DFT results

## monoclinic ZrO$_{2}$ in P2$_{1}$/c, No. 14, +1.5% shear strain between [010] and [100]
GW (G₀W₀@r²SCAN) results
calculated direct gap E$_{g}$,dir: 5.359 eV
lab value: unstrained ZrO2 (monoclinic, P21/c): smallest direct gap = 5.3 eV (electron energy loss spectroscopy)

## C$_{6}$H$_{8}$Cl$_{2}$N$_{2}$Ni in P2/c, No. 13
DFT-HSE06 results
calculated band gap: 3.7 eV

## TaNbN$_{2}$ in P$\bar{3}$m1, No. 164
revTPSS results
mean atomic volume: 11 Å³/atom

## Sn$_{2}$GeSi$_{5}$ in Imm2, No. 44
HSE12 results
calculated band gap: 0.8 eV

## AlGaNb$_{2}$O$_{8}$ in Cm, No. 8, +1% uniaxial strain along [001]
PET-MAD-S 1.6+D3(BJ) (machine-learned potential) results
mean atomic volume: 12 Å³/atom

## Zr$_{3}$Si$_{5}$C$_{6}$Ge$_{2}$ in P3m1, No. 156
r²SCAN+rVV10 results
calculated band gap: 0.0 eV

## Fe$_{5}$Si in P$\bar{3}$m1, No. 164
WC results
density of states within about 0.2 eV of the Fermi energy: 0.751 states/eV per atom
spin polarisation in the vicinity of the Fermi level: -20.38 %
maximum local spin moment: 2.367 μB

## CsGaCdCl$_{6}$ in P312, No. 149
r²SCAN0 results
calculated band gap: 6.1 eV

## Zr$_{6}$GaN in R$\bar{3}$, No. 148
DFT (LDA) results
density of states within about 0.2 eV of the Fermi energy: 0.961 states/eV per atom

## AuSbTe$_{2}$ in Amm2, No. 38
DFT-HSE06 results
density of states within about 0.2 eV of the Fermi energy: 0.334 states/eV per atom
mean magnitude of the group velocity on the Fermi surface: 9.446 10⁵ m/s

## Sn2Sb2Te3S2 in Cm
r²SCANh results
calculated direct gap E$_{g}$,dir: 0.665 eV

## PbZrO$_{3}$ in P2$_{1}$/m, No. 11
DFT-PBEsol results
remark: doubtful
hole conductivity effective mass (directional harmonic mean): 1.360 m_e